Computed values

Compound & Symmetry & Case & Theory & Remark & Result & observed \\
\hline
tetragonal Cu2HgI4 & - & - & DFT-LDA & - & volume 31 Å³ per atom & volume 32.45 Å³/atom (diffraction) \\
Ir5 Mo1 & Cmmm, no. 65 & - & PET-OMat-S (machine-learned potential) & - & formation energy -0.2 eV per atom & - \\
Ge1 Sr2 & Fm-3m, no. 225 & -1.5% uniaxial strain along [111] & MN12-SX & - & theoretical band gap 0.7 eV & - \\
As1 Nb4 P3 & C2, no. 5 & +0.75% biaxial strain in the (001) plane & optB88-vdW & - & density of states within about 0.2 eV of the Fermi level 0.139 states/eV per atom & - \\
GaAl3N3P & Amm2 & - & PET-OMat-S (machine-learned potential) & - & volume 13 Å³ per atom & - \\
YAu4In & Cmmm & - & SOGGA11 & - & density of states within about 0.2 eV of the Fermi level 0.357 states/eV per atom & - \\
CdSe & R3m & - & HSE06 hybrid DFT & - & theoretical smallest direct gap 1.576 eV & CdSe (P63mc): band gap 1.8 eV (295 K) \\
C2 Ge1 Si2 Sn1 & P3m1, no. 156 & +5.4% shear strain between [1-100] and [11-20] & HSE06 hybrid DFT & - & theoretical band gap 0.0 eV & - \\
CsRbHCl & R3m & - & LC-ωPBE & without LO-TO splitting & highest zone-center phonon frequency 558 cm⁻¹ & - \\
Ba1 La2 Mg3 & P4/mmm, no. 123 & - & DFT (PBEsol) & without LO-TO splitting & highest zone-center phonon frequency 202 cm⁻¹ & - \\
Ag1 Al1 S2 & C2, no. 5 & - & HSE06 hybrid DFT & - & theoretical smallest direct gap 2.678 eV & Ag1 Al1 S2 (I-42d): band gap 3.13 eV (single crystal, room-temperature gap) \\
chalcopyrite AgGaSe2 & - & - & HSE06 hybrid DFT & - & formation energy -0.6 eV per atom & formation enthalpy -239.4 kJ/mol (298 K, EMF) \\